Calculated properties

Task: estimate the LDA result for Ga2In6Se5S3 in Pm, no. 6 (-1.6% biaxial strain in the (001) plane).
Answer: atomic volume 25.8 Å³/atom

When SnO (P4/nmm) is measured, the volume is 17.48 Å³/atom (diffraction).
Q: What does rev-vdW-DF2 give for α-SnO in P4/nmm?
A: The atomic volume is 17.9 Å³/atom.

When YAs (Fm-3m) is measured, the volume is 24.21 Å³/atom (diffraction).
Task: estimate the PBEsol result for rocksalt YAs in Fm-3m, no. 225.
Answer: atomic volume 23.8 Å³/atom

Q: What does rev-vdW-DF2 give for CaSrBr4 in P4/nmm, no. 129?
A: The atomic volume is 33.3 Å³/atom.

Q: What does r²SCAN give for hexagonal ZnLiSb in P6_3mc, no. 186?
A: The atomic volume is 20.2 Å³/atom.

Q: What does PBEsol give for Ge5SiN8 in F-43m, no. 216?
A: The atomic volume is 9.7 Å³/atom.

Q: What does AM05 give for GeSiCSn in P3m1, no. 156?
A: The atomic volume is 18.5 Å³/atom.

As measured, unstrained Fe (Im-3m) has a volume of 11.64 Å³/atom (10 K, diffraction).
Q: What does SevenNet-l3i5 (machine-learned potential) give for bcc Fe in Im-3m (-1.5% biaxial strain in the (001) plane)?
A: The atomic volume is 11.4 Å³/atom.

Task: estimate the CHGNet 0.3.0 (machine-learned potential) result for InAl3N2As2 in P3m1, no. 156 (P3m1 order with 22% unlike pairs) (remark: doubtful: it relaxed to a cell whose proportions differ from the given one's by over 8%).
Answer: atomic volume 17.7 Å³/atom

In the lab, unstrained Si3N4 (P63/m) shows a volume of 10.42 Å³/atom (diffraction).
Q: What does PET-OMat-S (machine-learned potential) give for beta-Si3N4 (+3% uniaxial strain along [0001])?
A: The atomic volume is 10.8 Å³/atom.

Q: What does vdW-DF-C09 give for RuO4 in C2/c, no. 15 (at 6 GPa)?
A: The atomic volume is 11.9 Å³/atom.

Task: estimate the PBEsol result for GaIn2Sb3 in P3m1, no. 156 (+1% biaxial strain in the (0001) plane).
Answer: atomic volume 33.1 Å³/atom